Simulation summary

USbTe (P4/nmm); DFT-HSE06; calculated electronic band gap: 0.0 eV [experiment: band gap = 0 eV (a metal, no gap)]
CaK2I4 (C2/m); evGW0@r2SCAN; calculated electronic band gap: 6.3 eV
Mg4In3Sn (P4/mmm), on the lattice of Mg4In3Ga; MS1; calculated electronic band gap: 0.0 eV
Sr2Pt4AgSb3 (P-4m2), -4.5% uniaxial strain along [001], other dimensions held; OFR2; calculated electronic band gap: 0.0 eV
CdGa2SiAs4 (I-42m); DFT-r2SCAN; calculated electronic band gap: 0.8 eV
Zr3As4 (I-43d); DFT-PBEsol; calculated electronic band gap: 0.0 eV
AlBN₂ (Pmm2), at 8 GPa; r2SCAN+rVV10; calculated electronic band gap: 3.0 eV
PbMg4S3Se2 (I4mm), on the lattice of PbCd4S3Se2; DFT-HSE06; calculated electronic band gap: 1.0 eV
CuScSe₂ (P3m1); DFT-HSE06; calculated electronic band gap: 1.7 eV
TaW₆Mo (P4/mmm); HSE12s; calculated electronic band gap: 0.0 eV
Ag₃Ga₂ (C2/m); DFT-HSE06; calculated electronic band gap: 0.0 eV
V2Co3Ni (C2); DFT-r2SCAN (remark: doubtful); calculated electronic band gap: 0.0 eV
Na₂La₂SbCl₅ (I4/mmm), on the lattice of Na2La2AsCl5; r2SCAN-L; calculated electronic band gap: 0.0 eV
Mo₃PtB₄ (Pmmm), +1% uniaxial strain along [100]; optB88-vdW; calculated electronic band gap: 0.0 eV
LuZn₂ (P6/mmm); DFT-HSE06; calculated electronic band gap: 0.0 eV
Ag2CuAl (P4/mmm); WC; calculated electronic band gap: 0.0 eV
HfTaTeSSe₂ (Pm); DFT-HSE06; calculated electronic band gap: 0.0 eV
NbOI2 (C2/m), on the lattice of NbOBr2; HSE06+D3; calculated electronic band gap: 1.5 eV [experiment: NbOI2 (C2): optical gap = 1.74 eV (nanostructure, 100 nm, optical absorption)]
Ca₄LiSn₂ (R-3m); DFT-PBEsol; calculated electronic band gap: 0.0 eV
Ag₃AlS₄ (I-42m); DFT-HSE06; calculated electronic band gap: 0.0 eV
Ba₂PtPdPb₄ (Amm2), on the lattice of Ba2PtPdSn4; DFT-r2SCAN; calculated electronic band gap: 0.0 eV
NaLiInGaS4 (I-4); DFT-HSE06; calculated electronic band gap: 3.6 eV
Pd₇PbP₂ (I4/mmm), +2.4% biaxial strain in the (001) plane; WC; calculated electronic band gap: 0.0 eV
InB₂P₂Sb (P3m1); DFT-PBEsol; calculated electronic band gap: 0.0 eV
wurtzite AlP (P63mc), -0.75% biaxial strain in the (0001) plane; GW (G0W0@PBEsol); calculated electronic band gap: 2.7 eV [experiment: unstrained AlP (F-43m): band gap = 2.45 eV (300 K)]
Sc₄Ir₃ (R-3m), +1% uniaxial strain along [11-20], other dimensions held; vdW-DF2; calculated electronic band gap: 0.0 eV
antifluorite magnesium methanide, +2% uniaxial strain along [111], other dimensions held; vdW-DF-cx; calculated electronic band gap: 0.7 eV
Ag5Te2Se (C2/c); DFT-PBEsol; calculated electronic band gap: 0.0 eV
C₁₂H₁₂O₄ (C2/m); HSE06+D3(BJ); calculated electronic band gap: 6.1 eV
LuScTa₂O₈ (P2), +1.5% biaxial strain in the (100) plane; r2SCANh; calculated electronic band gap: 5.5 eV
H₆SeSBr₂ (R3m), +1% biaxial strain in the (0001) plane; sX-LDA; calculated electronic band gap: 4.9 eV
YPd2 (Fd-3m); DFT-PBEsol; calculated electronic band gap: 0.0 eV